First-principles data

rigid-ion Morse (force field) gives monoclinic gadolinium(III) oxide (-2.4% biaxial strain in the (001) plane) a volume of 14.3 Å³ per atom. In the lab, unstrained Gd2O3 (Ia-3) shows a volume of 15.70 Å³/atom (diffraction). LDA predicts that the titanium zirconium carbide TiZrC2 (P4/mmm) has a density of states within about 0.2 eV of the Fermi level of 0.162 states/eV per atom and a mean Fermi velocity of 4.916 10⁵ m/s. PBE gives Ca2Mn6AsP4 (I4mm) a largest spin moment on one atom of 2.030 μB. PBE+D3(BJ) predicts that 2H-tungsten(IV) selenide (at 6 GPa) has a lowest optical phonon at the zone centre (negative if imaginary) of 39.96 cm⁻¹. PET-MAD-S 1.6 (machine-learned potential) predicts that the lanthanum scandium zinc carbide La3Sc3Zn2C2 (P-4m2) has a lowest optical phonon at the zone centre (negative if imaginary) of -38.36 cm⁻¹. vdW-DF-C09 predicts that D022 tantalum trialuminide (+1% uniaxial strain along [001]) has a lowest optical phonon at the zone centre (negative if imaginary) of 156.7 cm⁻¹. PBE gives NiAs-type SnCu (P63/mmc) (+0.75% uniaxial strain along [0001]) a volume of 19.5 Å³ per atom. As measured, unstrained SnCu (P63/mmc) has a volume of 19.33 Å³/atom (diffraction). PBE gives sodium metatantalate (NaTaO3) (Cmcm) (remark: without LO-TO splitting) a highest zone-center phonon frequency of 874 cm⁻¹. GW (G0W0@PBE) predicts that HfSSe (P3m1) has a calculated band gap of 1.29 eV. PBE gives WMoS2Se2 (P-6m2) a hole mass (harmonic mean over directions) of 0.748 m_e. PET-OMAD-S (machine-learned potential) predicts that NbSiC2 (P3m1) has an elastic constant C44 of 36.39 GPa, a Poisson's ratio (Hill average) of 0.342, a longitudinal speed of sound in a polycrystal of 7.649 km/s, a transverse speed of sound in a polycrystal of 3.748 km/s and an elastic Debye temperature of 544.6 K. PBE predicts that LiHfZr2 (Pmm2) (at 6 GPa) has a density of states within about 0.2 eV of the Fermi level of 1.125 states/eV per atom and a mean Fermi velocity of 2.656 10⁵ m/s.